Calculated properties

- SbAs₃O₆ (P2₁), temperature: 300: HSE06+D3 c-axis κ_l at T = 300 K obtained by solving the BTE at the HSE06 level 3.15 W/m·K
- monoclinic La₂Ti₂O₇: HSE06, on the structure from r²SCANh, of the electrons alone, at long wavelengths n (HSE06) 2.177, birefringence Δn calculated with HSE06 0.085
- tetradymite-type Bi2Te2Se (R-3m), temperature: 600, bands: hse06, carriers: holes, doping: 19: perturbation theory (r²SCAN) ε_∞ used in AMSET 19.8
- TlYS₄ (I4/mcm): r²SCAN+rVV10 cell volume per atom 23.1 A^3/atom
- beta-Ca₃Al₂N₄: HSE06 computed energy band gap 3.76 eV
- orpiment (As₂S₃), temperature: 600, bands: hse06, doping: 21: Boltzmann transport with scattering in proportion to the density of states (r²SCAN's bands fitted to HSE06's, with spin-orbit coupling) thermoelectric power for 10²¹ electrons/cm³ at 600 K assuming a relaxation time inversely proportional to the density of states -122 μV/K, Seebeck coefficient at 600 K and a hole concentration of 10²¹ cm⁻³ with a scattering rate proportional to the density of states 37 μV/K
- Pb₆GeO₈ (P31c), temperature: 300: Boltzmann equation in PET-MAD, on a structure that the potential relaxed and DFT didn't MLIP-predicted mean relative line width of the phonon modes at 300 K from the Peierls-Boltzmann equation 23.49 %
- MnTi₂O₅ (C2/c): HSE06, on the structure from r²SCAN, of the electrons alone, at long wavelengths RI 2.338, birefringence magnitude 0.118
- RbAgCdTe₂ (Pnma): HSE06+D3 computed minimum direct band gap 1.28 eV, computed energy gap including spin-orbit interaction 1.14 eV, density 5.95 g cm⁻³, E_hull (compound itself excluded from the hull) 43 meV/atom
- Ag₃Au₂Sb (P4/mmm): r²SCAN+rVV10 total magnetic moment per atom 0.00 μ_B/atom
- LiAgSe (R3̄m): r²SCAN+D4 cell volume per atom 19.9 A^3/atom
- Al4SbAs3 (Pmn21): an optimally tuned hybrid (PBE-based) tuned short-range exact-exchange admixture 29.0 %, spatial spread of the Wannier orbital on which the hybrid functional is tuned 3.20 Å²
- Sc₃Pd₇Au₂ (P4/mmm): r²SCAN+rVV10 total magnetic moment per atom 0.00 μ_B/atom
- Sr₃NbO₅ (P4/mmm): r²SCAN+rVV10 cell volume per atom 15.4 A^3/atom
- Ba₃PbTe₄ (Pmmm): r²SCAN+rVV10 total magnetic moment per atom 0.00 μ_B/atom
- Ti3Nb2C3N2 (R3m): r2SCAN shear modulus 209 GPa, Young's modulus (Y) 506 GPa; vs lab value: Ti3Nb2C3N2 (alloy, Fm-3m): Young's modulus = 480 GPa (sound velocity)
- Cd2Sn2Sb3P (C2): r²SCAN+rVV10 phonon MFP at 50% of cumulative κ_L at 300 K from the Boltzmann transport equation with r2SCAN 160.5 nm, four-phonon scattering fraction for heat-carrying modes at 300 K from the Boltzmann transport equation with r2SCAN 15.8 %
- Er₂VO₅ (Pnma): r²SCAN+U (remark: 4f moments left out) total magnetic moment per atom 0.00 μ_B/atom
- Mo₃GeB₄ (P6̄m2), spin-orbit: if heavy: isotropic Eliashberg theory in r²SCAN r2SCAN superconducting transition temperature from isotropic Eliashberg theory including any spin-orbit correction 6.4 K
- ZnInPS (R3m), temperature: 300, grain: 20, mass of: Zn, mass: 112.4: Boltzmann equation in r²SCAN+rVV10, with Zn's mass set to 112.4 κ_l,avg (300 K, BTE, r2SCAN, mass of one element modified) 12.29 W/m·K, lattice thermal conductivity along the most conductive direction at 300 K (BTE, r2SCAN, atomic mass of one element changed) 13.92 W/m·K, lowest directional κ_L at 300 K (r2SCAN, phonon BTE, mass of one element altered) 11.47 W/m·K, ratio of maximum to minimum directional lattice thermal conductivity at 300 K from the Boltzmann transport equation with r2SCAN and an altered atomic mass for one element 1.21, isotopically pure average lattice thermal conductivity at 300 K (r2SCAN, BTE, one element's mass changed) 12.67 W/m·K, mean phonon Γ/ω at 300 K (r2SCAN BTE, atomic mass of one species altered) 1.25 %
- Zr₆RuAl₂ (P6̄2m): r2SCAN cell volume per atom 20.6 A^3/atom
- ZrPtGe (Pnma): r2SCAN formation enthalpy -1.06 eV per atom
- ScGeSe₃ (R3̄): r²SCAN+rVV10 B_0 32 GPa
- Na₂InAlSn₄ (P2₁): r2SCAN total magnetic moment per atom 0.00 μ_B/atom